Calculated properties

PBEsol predicts that neighborite (NaMgF3) (under uniaxial strain of +1.5% in the [100] direction) has a computed direct gap Eg,dir of 6.829 eV.
HSE06@PBE gives MgZnSn2O6 (space group R3) (-1.2% isotropic strain within the (0001) plane) a computed direct gap Eg,dir of 3.992 eV.
GW (G0W0@PBE) predicts that NaInS2 (space group R-3m) (+2.4% isotropic strain within the (0001) plane) has a computed direct gap Eg,dir of 2.744 eV.
HSEsol predicts that In6P5As (space group Cm) has a computed direct gap Eg,dir of 1.071 eV.
HSE06+D3(BJ)-ATM gives MgZnO2 (space group Cm) (+2% isotropic strain within the (100) plane) a computed direct gap Eg,dir of 3.675 eV. In the lab, MgZnO2 (alloy, P63mc) shows a band gap of 4.5 eV (film).
HSE06@PBE predicts that cristobalite SiO2 (space group P41212) has a computed direct gap Eg,dir of 7.373 eV. In experiments on SiO2 (P42/mnm), the optical gap is 8.75 eV (single crystal, 290 K, optical absorption threshold).
PBE gives Li8GeO6 (space group R-3) (+0.8% isotropic strain within the (0001) plane) a computed direct gap Eg,dir of 4.197 eV.
r²SCAN gives CdMgC2S6 (space group R-3) (+0.5% isotropic strain within the (0001) plane) a computed direct gap Eg,dir of 1.630 eV.
HSE06 predicts that Cu2GaAlO4 (space group P-3m1) has a computed direct gap Eg,dir of 3.924 eV.
LDA gives GeSi2 (space group I-4m2) a computed direct gap Eg,dir of 0.544 eV.
HSE06@PBE predicts that a sheet of Zr3Cl4F2 (+1.5% uniaxial strain in its plane, at right angles to a shortest lattice vector) has a computed direct gap Eg,dir of 1.837 eV.
PW91 gives CO2 (space group P3121) a computed direct gap Eg,dir of 6.437 eV.